Computed values

Task: estimate the DFT-PBEsol result for MgGa2Se4 (space group I-42m).
Answer: calculated lowest direct band-gap energy E_dir 1.129 eV
When MgGa2Se4 (defect chalcopyrite-like, tetragonal, I-4) is measured, the band gap is 2.96 eV (powder, 300 K, UV-Vis-NIR diffuse reflectance).

Q: What does DFT-r2SCAN give for wurtzite MgS (started as wurtzite) (remark: without LO-TO splitting)?
A: The highest Γ-point phonon frequency is 342 cm⁻¹.
When MgS (Fm-3m) is measured, the highest zone-centre phonon is 240 cm⁻¹ (infrared spectroscopy).

Task: estimate the DFT-r2SCAN result for Sc2RhZn (space group P4/mmm).
Answer: volume 17.5 Å3/atom

Q: What does DFT-r2SCAN give for Be3SnS2Te2 (space group P3m1) (at 6 GPa)?
A: The N(E) within ~0.2 eV of E_F is 0.197 states/eV per atom.

Task: estimate the BLYP result for Ta3NbAs4Se4 (space group Pm).
Answer: N(E) within ~0.4 eV of E_F 0.549 states/eV per atom

Task: estimate the rVV10 result for La4Pd2Zn2BC (space group I4/mmm) (-1.2% uniaxial strain along [100]).
Answer: N(E) within ~0.2 eV of E_F 0.669 states/eV per atom

Task: estimate the DFT-PBEsol result for NaBrF2 (space group P63/mmc).
Answer: electron effective mass 0.81 m_0

Q: What does DFT-PBEsol give for GaAl5P5As (space group Cm) (+2% biaxial strain in the (001) plane)?
A: The low-frequency dielectric constant is 11.3.

Q: What does BLYP give for vacancy-ordered double perovskite Cs2PtI6?
A: The volume is 49.2 Å3/atom.
As measured, it has a volume of 38.59 Å³/atom (diffraction).

Q: What does DFT-r2SCAN give for LaZnGa2 (space group R-3m)?
A: The D_calc is 6.590 g/cm³, the average distance from each atom to its closest neighbor is 2.724 angstrom, the cell parameter a is 4.257 angstrom, the lattice parameter c is 16.55 angstrom and the mean bond length between the Zn site and its 6 nearest neighbours is 2.584 angstrom.

Q: What does rVV10 give for Hf5S3Se5Te2 (space group P3m1)?
A: The c33 is 42.97 GPa, the c44 is 10.60 GPa and the ν (Hill average) is 0.239.

Task: estimate the DFT-HSE06 result for pyrochlore Lu2V2O7 (at 3 GPa).
Answer: volume 10.9 Å3/atom